Simulation summary

Compound	Symmetry	Case	Theory	Remark	Result	expt.
InAl5PAs5	Pmm2	at 2 GPa	r2SCAN meta-GGA	-	longest P bond length in the first coordination shell 2.522 Å; relative volume variation -2.485 %	-
Ti3Ru	Immm	-	DFT (PBEsol)	-	mean density of states in a window of roughly ±0.2 eV centred on E_F 1.095 states/eV per atom; Fermi velocity averaged over the Fermi surface 2.766 10⁵ m/s; arithmetic mean of the Voigt and Reuss shear moduli 77.66 GPa; Hill-averaged Young's modulus 200.3 GPa; unscreened plasma energy averaged over polarisation directions 4.425 eV; (ρλ)_avg over directions 8.634 10⁻¹⁶ Ω m²	-
Ti2ZrSe6	#148	(0001) biaxial strain, ε = +1.5%	rVV10	-	volume 24.1 Å^3/atom	-
V2MgO6	#12	-	DFT (PBEsol)	without LO-TO splitting	highest phonon wavenumber at q = 0 (without LO–TO splitting) 1009 1/cm	highest zone-centre phonon = 925 cm⁻¹ (powder, Raman)
NiAs-type PdTe	-	uniaxial strain ∥ [0001]: -1.5%	HSE06 hybrid DFT	-	volume 21.2 Å^3/atom	unstrained PdTe (P63/mmc): volume = 21.17 Å³/atom (diffraction)
zinc-blende MgSe	-	shear strain of +2.4% between the [001] and [110] directions	PBEsol on HSE06 bands with spin–orbit coupling	-	μ_n (directional avg., T = 300 K) 316.7 cm²/(V s); p-type carrier mobility at 300 K (orientational average) 21.98 cm²/(V s)	-
RuMoV2	#225	-	mBEEF	-	ΔE_f -0.35 eV per atom	-
Nb2Fe	P-3m1	-	MACE-MPA-0 (machine-learned potential)	-	volume 15.8 Å^3/atom	-
PtGe2	#225	-	BEEF-vdW	-	volume 19.1 Å^3/atom	PtGe2 (Pnnm): volume = 17.39 Å³/atom (diffraction)
AlNiRuTa	#99	-	DFT (PBEsol)	-	θ_D from elastic constants 345.1 K	-
VTaZr2N4	#156	-	MS-B86bl	-	ΔE_f -1.18 eV per atom	-
CdLiCsS2	#156	-	RS-DDH	-	calculated energy gap 3.04 eV	-
WTa5	#164	P = 16 GPa	DFT (PBEsol)	-	calculated energy gap 0.00 eV	-
GaHg2CuSe3S	#8	-	HSE06 hybrid DFT	-	directional harmonic mean hole mass ⟨1/m_h*⟩⁻¹ 0.183 mₑ	-
AlGa2BN4	#111	-	PBEsol+D3	-	elastic modulus C13 182.7 GPa; elastic modulus C33 344.6 GPa; elastic modulus C44 182.3 GPa; polycrystalline Poisson's ratio ν (Hill average) 0.260; estimated Vickers hardness (empirical correlation) 20.62 GPa; longitudinal sound velocity v_l (polycrystalline) 9.195 km s⁻¹	-
ZnZrSc2	#123	-	r2SCAN meta-GGA	-	volume 21.2 Å^3/atom	-